Calculated properties

BLYP gives a thin film exposing the (010) face of TaMo (~14 Å thick ({110} of the parent cubic lattice)) a workfunction of 4.26 eV.

revTPSS predicts that a (112̄0)-oriented AsP surface (R3m, no. 160) (16.3 Å slab) has a workfunction of 4.83 eV.

HSE06 gives a (101̄0)-oriented hexagonal-diamond germanium surface (P6₃/mmc, no. 194) (H-terminated 10.4 Å slab) a theoretical band gap of 1.38 eV.

rev-vdW-DF2 gives a 2D sheet of FeNiCl₄ (C2/m, no. 12) (thickness 1 layer) an energy of cleavage of 0.24 J/m2.

rSCAN gives CsRbCd₂F₆ (Fm3̄m, no. 225) (remark: doubtful: it includes the strain energy of another functional's geometry) a mixing energy relative to CsCdF₃ and RbCdF₃ in the Pm3̄m structure of 1.399 meV per atom.

PBEsol gives the (11-20) surface of Al2CTe (R3m) (7.3 Å film) a ⟨dNN⟩ of 2.092 angstrom, a separation of the film's two opposite outermost atomic planes of 6.569 angstrom and a closest atom–atom distance of 1.860 angstrom.

r2SCAN+D3(BJ) predicts that W₃MoS₄Te₂Se₂ (Pm, no. 6) has a hole effective mass (harmonic mean over directions) of 0.942 m_e and a mixing energy relative to W₃MoS₄Se₄ and W₃MoS₄Te₄ in the Pm structure of -0.447 meV per atom.

PBEsol predicts that a neutral vacancy on the oxygen sublattice (next to 3 Al and 1 Cu) in MgCuAl₄O₈ (F4̄3m, no. 216) (supercell of 28 atoms) has a highest spin moment of any atom of 0.000 Bohr magnetons.

PBE+D3 predicts that KTl₂Bi (Fm3̄m, no. 225) (remark: doubtful) has a density of states within about 0.2 eV of the Fermi energy of 0.140 states/eV per atom.

PBEsol predicts that a (001)-oriented W₂MoSi₆ surface (C222, no. 21) (6.6 Å slab) (remark: doubtful: it includes the strain energy of another functional's geometry) has a surface energy σ of 2.43 J/m2.

PBEsol gives rock-salt tin antimonide a cell parameter a of 6.093 angstrom, a ρ of 7.062 g/cm³, a ⟨dNN⟩ of 3.046 angstrom and a closest atom–atom distance of 3.046 angstrom. In the lab, it shows a = 6.13 Å (NaCl type) and a density of 6.94 g/cm³ (B1).

PBEsol predicts that lanthanum replacing protactinium in Pa₃Sb₄ (I4̄3d, no. 220) (1-in-12 replacement) has a density of states within about 0.4 eV of the Fermi energy of 2.085 states/eV per atom.

HSE06@PBE predicts that a 2D sheet of orthorhombic germanium monosulfide (Pnma, no. 62) (thickness 1 layer) has a theoretical band gap of 2.27 eV. When GeS (Pnma) is measured, the band gap is 1.6 eV (nanostructure, 60 layers, absorption edge).

PBE predicts that a (100)-oriented tetragonal zirconium trialuminide surface (4.0 Å slab) has a workfunction of 3.92 eV. As measured, ZrAl3 (phase not stated) has a work function of 3.31 eV (1400 K, approximate).

PBE+D3(BJ) predicts that a 2D sheet of PdTa₂S₃Se₃ (Cm, no. 8) (thickness 1 layer) has an enthalpy of formation of -0.71 eV atom⁻¹.

PBEsol gives a (101̄0)-oriented HfWN₂ surface (P3̄m1, no. 164) (7.6 Å slab) a workfunction of 3.57 eV.

PBEsol gives a neutral H interstitial in SnSi4Ge5 (I-4) (40-atom cell, from the pure elements) an energy of formation of 1.23 eV.

PBE+D3 predicts that neutral zinc on the indium site in IGZO (Imma, no. 74) (supercell of 28 atoms) has a net spin magnetisation per cell of 1 Bohr magnetons and a highest spin moment of any atom of 0.134 Bohr magnetons.

LAK gives a neutral N interstitial in wurtzite AlN (P63mc) (under -0.5% of biaxial strain in the (0001) plane, 36-atom cell, N-rich) (remark: doubtful: it includes the strain energy of another functional's geometry) an energy of formation of 5.12 eV.

PBE+D3(BJ) predicts that a 2D sheet of tantalum diselenide (P6₃/mmc, no. 194) (thickness 1 layer) has a workfunction of 5.35 eV. In experiments on TaSe2 (P63/mmc), the work function is 5.5 eV (film, 4 layers, in-situ ultraviolet photoemission).

r2SCAN predicts that Al₂InB₃Sb₆ (Cm, no. 8) has an enthalpy of formation of 0.28 eV atom⁻¹.

PBE predicts that a neutral vacancy on the sulfur sublattice in stannite-type CZTS (supercell of 32 atoms) has a mean outward NN displacement Δr around the defect of 0.319 angstrom and a largest host-atom relaxation distance of 0.717 angstrom.

PBEsol gives a (001)-oriented nickel surface (Fm3̄m, no. 225) (5.2 Å slab) a surface energy σ of 2.63 J/m2. In experiments on Ni (Fm-3m), the mean surface energy is 2.28 J/m².

PBE gives silicon replacing antimony (next to 1 Ga and 3 In) in In₂GaAsSb₂ (P3m1, no. 156) (1-in-12 replacement) (remark: doubtful: it includes the strain energy of another functional's geometry) a substitution energy E_sub of 0.76 eV.

HSEsol gives a thin film exposing the (112̄0) face of lithium gallium telluride (with a thickness of about 11 Å, orientation given in the ordered crystal's own axes) a valence band maximum below the vacuum level of 5.76 eV.

PBE+D3(BJ) predicts that BiSbTe₃ (C2/m, no. 12) has a cell volume per atom of 32.4 Å^3/atom.

HSE06@PBE predicts that a (010)-oriented Ga₃AlP₂As₂ surface (Cm, no. 8) (5.9 Å slab) has a valence band maximum below the vacuum level of 5.67 eV.

SevenNet-l3i5 (machine-learned potential) predicts that Cd₂TeSe (P4̄m2, no. 115) has a Debye temperature ΘD from the average sound velocity of 157.7 K.

PET-OMat-S (machine-learned potential) gives Ga5PN2As2 (Cm) a mixing energy relative to Ga₅P₃As₂ and Ga₅N₃As₂ in the R3m structure of 79.12 meV per atom.

SCAN predicts that the (001) surface of TlI (Fm-3m) (14.2 Å film) has an E_vac − E_CBM of 2.88 eV. Measurements on TlI (Cmcm) find an electron affinity of 3 eV.

r2SCAN+D3(BJ) predicts that a (0001)-oriented hexagonal close-packed lanthanum surface (6.0 Å slab) (remark: doubtful: it includes the strain energy of another functional's geometry) has a surface energy σ of 0.79 J/m2.

HSE06 gives a 2D sheet of Bi₃SbSeTe₅ (Cm, no. 8) (thickness 1 layer) (remark: doubtful) a valence band maximum below the vacuum level of 5.52 eV.